Simulation summary

GGA-PBEsol gives MgZn₂O₃ (space group Cc) (uniaxial strain ε = -1.5% along [001]) a longest Zn–neighbour distance in the first coordination sphere of 1.992 angstrom and a mean ε_trans of 0.528 %.

PET-OMat-S (machine-learned potential) predicts that Pt3Ga2Sb2 (space group C2/m) has a compression modulus of 108 GPa.

optB88-vdW gives LaPd₃Se₄ (space group Pm-3n) (remark: doubtful: it includes the strain energy of another functional's geometry) a formation energy per atom of -0.83 eV/atom.

PET-OMat-S (machine-learned potential) predicts that W3CP2 (space group R32) has a formation energy per atom of -0.13 eV/atom.

MACE-MPA-0+D3(BJ) (machine-learned potential) gives Li₂TaNbO₆ (space group Pmm2) a cell volume per atom of 12.7 Å³ per atom.

GGA-PBEsol predicts that Ga₂AlN₃ (space group Cm) (uniaxial strain ε = +3% along [100]) has a cell volume per atom of 11.2 Å³ per atom.

r²SCAN predicts that ZnGeN2 (space group Ima2) has a longest Zn–neighbour distance in the first coordination sphere of 2.046 angstrom.

PET-OMat-S (machine-learned potential) predicts that W₆PtAl (space group P-4m2) has an elastic stiffness c44 of 72.85 GPa.

PET-OMat-S (machine-learned potential) predicts that an ultrathin sheet of CoNiBr₄ (isotropic in-plane strain of +2.25%) has an E(ε) − E(0) of 6.713 meV atom⁻¹ and an average in-plane stress (tensile positive) of 1.136 N/m.

As measured, Si (P63/mmc) has a highest zone-centre phonon of 516 cm⁻¹ (4-layer polytype, powder, Raman at room temperature). MACE-MPA-0 (machine-learned potential) gives hexagonal diamond Si (space group P6₃/mmc) (remark: without LO-TO splitting) a highest Γ-point phonon frequency of 420 cm-1.

MACE-MPA-0 (machine-learned potential) predicts that SnGe₃Si₂N₈ (space group Pm) has a cell volume per atom of 12.6 Å³ per atom.

GFN1-xTB (tight binding) predicts that Nb2S3Se (space group R3m) has a cell volume per atom of 16.2 Å³ per atom.

PET-OMat-S (machine-learned potential) gives Ni₂AuSn (space group Fm-3m) a compression modulus of 146 GPa.

LDA gives CuInAg (space group I4mm) a mean density of states in a window of roughly ±0.2 eV centred on E_F of 0.264 states/eV per atom.

r²SCAN gives Sc2O2Se (space group I4/mmm) (at 9 GPa) a calculated bandgap of 1.70 eV.

PW91 gives BiSb3Si4O14 (space group R-3m) a m_h* (harmonic average over directions) of 2.174 mₑ.

GGA-PBEsol predicts that HfWCN (space group P3m1) has a mass per unit volume of 14.66 g/cm³, a mean nearest-neighbour distance of 2.203 angstrom, a unit-cell edge length a of 2.970 angstrom, a unit-cell edge length c of 5.760 angstrom and an average nearest-neighbor distance at the 6-coordinate W site of 2.174 angstrom.

PET-MAD-S 1.6+D3(BJ) (machine-learned potential) predicts that In₄TeSeS₂ (space group P3m1) has an elastic stiffness c44 of 10.20 GPa.

GGA-PBE predicts that Ti₂TaHfSi₄ (space group Pmmm) has a mean density of states in a window of roughly ±0.2 eV centred on E_F of 0.543 states/eV per atom.

GFN1-xTB (tight binding) gives ordered Ge₀.₈₇₅Si₀.₁₂₅ (space group P3m1) (+2% (0001) biaxial strain) an E(ε) − E(0) of 8.230 meV atom⁻¹ and an average of the two in-plane principal stresses (tension taken as positive) of 2.648 GPa.

RPBE gives ZrWS₂ (space group Pmm2) (uniaxial strain ε = -2% along [010]) a mean density of states in a window of roughly ±0.2 eV centred on E_F of 0.519 states/eV per atom and a Fermi velocity averaged over the Fermi surface of 4.686 10⁵ m/s.

PBE+U gives Sr₃Mn₂O₆ (space group R-3c) a total magnetic moment per atom of 0.18 μB/atom.

GGA-PBE gives CuNi₃In₂ (space group P-6m2) (+1% (0001) biaxial strain) a mean density of states in a window of roughly ±0.2 eV centred on E_F of 0.476 states/eV per atom.

GGA-PBEsol predicts that CsCuMoS₄ (space group F-43m) (remark: without LO-TO splitting) has a highest Γ-point phonon frequency of 528 cm-1.